DFT results

tetragonal NaAlSi in #129, (100) surface plane, film thickness 8.2 Å; DFT-PBEsol (remark: doubtful: the gap is so narrow that the bands may be crossed or inverted); theoretical E_gap: 0.03 eV; vs measured: bulk NaAlSi (P4/nmm): band gap = 0 eV (a metal, no gap)
monoclinic Mg2Zn6S7Se in #8, Cu incorporated on the Zn sublattice (site 1 of 6), 1-in-12 replacement; r²SCAN+SOC; substitution energy: 1.96 eV
tetragonal Ag12CuIn3 in #123, neutral missing Ag atom (site 2 of 5), 32-site supercell; DFT-PBEsol; density of states N(E) averaged over approximately E_F ± 0.4 eV: 0.308 states/eV per atom
monoclinic Ag4CdGe2S7 in #9; DFT (r2SCAN); formation enthalpy: -0.40 eV per atom
monoclinic Si4CGe3 in #5, neutral Cu interstitial, 64-atom supercell, elemental reference states; hybrid DFT (HSE06) (remark: doubtful: it includes the strain energy of another functional's geometry); defect formation energy: 1.91 eV
monoclinic SnSi2Ge3 in #4, neutral Sn-on-Si antisite defect (site 2 of 2), 24-atom supercell, elemental reference states; DFT-PBEsol; defect formation energy: 0.21 eV
In4P3As in I212121; DFT (r2SCAN); lattice constant a: 5.957 angstrom; lattice constant b: 5.958 angstrom; unit-cell edge length c: 23.82 angstrom
orthorhombic CsTl4I5 in #71, (001) surface plane, film thickness 12.5 Å; DFT (r2SCAN); ionization potential (IP): 5.47 eV
cubic Mn3Pt in #221, (111) surface plane, film thickness 4.1 Å; DFT (r2SCAN) (remark: doubtful: it includes the strain energy of another functional's geometry); E_surf: 2.70 J/m²
rhombohedral CdInAsS in #160, (11-20) surface plane, film thickness 6.3 Å; DFT (r2SCAN); theoretical minimum direct band gap: 1.531 eV
tetragonal Sr4Mg5La in #123; MS-B86bl; density of states N(E) averaged over approximately E_F ± 0.2 eV: 0.949 states/eV per atom
hexagonal EuCdSn in #186, (10-10) surface plane, film thickness 16.9 Å; DFT (r2SCAN); spin polarization near the Fermi level: 90.13 %; max. atomic spin moment m_s: 6.569 μB